Calculated properties

* TiHfCN in P4/mmm, no. 123: optB88-vdW electronic density of states near the Fermi level (within about 0.2 eV) 0.299 states/eV per atom, mean magnitude of the group velocity on the Fermi surface 6.622 10⁵ m/s
* MnSeO4 in Cmcm: DFT (r2SCAN) volume per atom 13.1 Å3/atom [observed: MnSeO4 (Pnma): volume = 13.39 Å³/atom (diffraction)]
* V-Ag compound VAg3 in P6_3/mmc, no. 194: rSCAN (remark: doubtful: it includes the strain energy of another functional's geometry) heat of formation 0.23 eV atom⁻¹
* In2TiBr2I4 in C2/m, no. 12: DFT (r2SCAN) hole effective mass (harmonic mean over directions) 0.632 m₀
* AlGa3TeSeS2 in P1, no. 1, P1 order with 50% unlike pairs: MACE-MPA-0+D3(BJ) (machine-learned potential) heat of formation -0.60 eV atom⁻¹
* Ir-Pt-Al compound Ir2PtAl3 in P4/mmm, no. 123, on the lattice of Co2PtAl3: DFT (LDA) electronic density of states near the Fermi level (within about 0.2 eV) 0.194 states/eV per atom
* PbAu2SiS4 in I222: DFT (LDA) hole effective mass (harmonic mean over directions) 0.739 m₀
* silver gold telluride Ag3AuTe2 in I4_132, no. 214: DFT-PBEsol heat of formation -0.03 eV atom⁻¹
* C10H10AuN2Te8 in P-1, no. 2: DFT (r2SCAN) (remark: doubtful: it includes the strain energy of another functional's geometry) heat of formation 0.19 eV atom⁻¹
* Ir-Co compound Ir2Co5 in R-3m, no. 166, +1.5% biaxial strain in the (0001) plane: DFT (r2SCAN) net magnetization 1.53 μ_B/atom
* Zr3AlN in Cmcm, +3% uniaxial strain along [001], other dimensions held: hybrid DFT (HSE06) electronic density of states near the Fermi level (within about 0.2 eV) 0.376 states/eV per atom, ΔE vs. the undeformed cell 12.30 meV/atom, axial stress under uniaxial loading (tensile positive) 7.226 GPa
* Hf4InC2Bi in P-6m2, no. 187: MACE-MPA-0 (machine-learned potential) C44 71.26 GPa, Voigt-Reuss-Hill Poisson ratio ν_VRH 0.272, polycrystalline longitudinal elastic wave velocity v_l 4.381 km/s, aggregate shear-wave velocity V_S 2.450 km/s, elastic Debye temperature θ_D 309.5 K
* Hg-Cu compound Hg3Cu7 in C2/m, no. 12, +3% uniaxial strain along [001]: DFT (r2SCAN) volume per atom 14.5 Å3/atom
* MnFe3 in Fm-3m: MEAM (force field) volume per atom 11.8 Å3/atom
* Y3GeS2 in C2/c, no. 15: DFT (r2SCAN) crystal density 4.918 g/cm3, mean nearest-neighbour distance 2.824 Å, a-axis lattice constant 6.941 Å, lattice parameter b 12.00 Å, cell length c 6.940 Å, cell angle beta (conventional cell) 109.5 °
* barium lanthanum tantalum oxide Ba2LaTaO6 in P2_1/c, no. 14, -1.2% biaxial strain in the (010) plane: DFT (r2SCAN) ΔE vs. the undeformed cell 3.686 meV/atom, avg. in-plane stress (+ = tension) -2.875 GPa